Calculated properties

Formula & Space group & System & experiment & Theory & Remark & Result \\
\hline
(110) AgInHfS$_3$ surface & Cmcm & 7.0 Å thin film & - & hybrid DFT (HSE06) & - & calculated band gap 1.58 eV \\
(0001) Pt$_3$Ag$_2$ surface & R$\bar{3}$m & 11.7 Å thin film & - & DFT (r2SCAN) & - & average nearest-neighbour interatomic distance 2.782 Å; distance between the top and bottom atomic planes of the slab 9.499 Å; minimum distance between any two atoms 2.782 Å \\
Cu2InSe2S & Cc & (010) surface, 5.9 Å film & - & DFT-PBEsol & - & γ$_{surf}$ 0.54 J/m^2 \\
ZrTi$_7$N$_8$ & Cmmm & neutral titanium vacancy (site 2 of 4), 32-atom supercell, referenced to the pure elements & - & DFT-PBEsol & - & formation enthalpy 4.23 eV \\
Ge$_4$Sn$_4$Se$_3$STe$_4$ & Pm & - & - & DFT (r2SCAN) & doubtful: it includes the strain energy of another functional's geometry & ΔH$_{mix}$ relative to GeSnSTe (R3m) and GeSnSeTe (R3m) 0.954 meV atom⁻¹ \\
(11$\bar{2}$0) YAlCO surface & R$\bar{3}$m & 6.9 Å thin film & - & HSEsol & - & calculated band gap 2.13 eV \\
Ca$_5$Zn$_4$Ge & - & (110)-oriented film, film thickness ~10 Å, plane indexed on the ordered lattice, Mg replacing the outermost Ca atoms & - & DFT-PBEsol & - & electronic DOS in a window of about ±0.2 eV centered on the Fermi energy 0.534 states/eV per atom \\
Ba2AgCu & R3m & neutral Ba vacancy (site 1 of 2), 28-atom cell & - & r²SCAN+SOC & - & electronic DOS in a window of about ±0.4 eV centered on the Fermi energy 0.738 states/eV per atom \\
(11$\bar{2}$0) CaNbB$_4$ surface & P6/mmm & 7.7 Å thin film & - & DFT-PBEsol & - & electronic DOS in a window of about ±0.2 eV centered on the Fermi energy 0.411 states/eV per atom \\
BaSrPdAg & F$\bar{4}$3m & neutral silver vacancy, supercell of 32 atoms & - & SOGGA & - & electronic DOS in a window of about ±0.4 eV centered on the Fermi energy 0.538 states/eV per atom \\
MgLa2VO6 & R-3 & (11-20) surface, 5.5 Å film & - & hybrid DFT (HSE06) & - & VBM depth below vacuum 5.02 eV \\
Sc$_4$Ni$_3$In & C2/m & - & - & HSEsol+SOC & - & V/N 16.8 Å³/atom \\
Hf$_2$Zr$_3$S$_7$Se$_3$ & Cm & nanosheet, 1 layer thick & - & rVV10 & - & hole effective mass m$_h$* harmonically averaged over directions 0.229 m0 \\
hexagonal vanadium diboride & - & - & volume 7.82 Å³/atom (diffraction) & DFT (r2SCAN) & - & V/N 7.8 Å³/atom \\
Mg3CdTi4N8 & P1 & - & - & DFT-PBEsol & - & E$_f$ -1.23 eV/atom \\
Ir$_2$CuZn$_3$ & P2/m & - & - & PET-OMAD-S (machine-learned potential) & - & compression modulus 187 GPa \\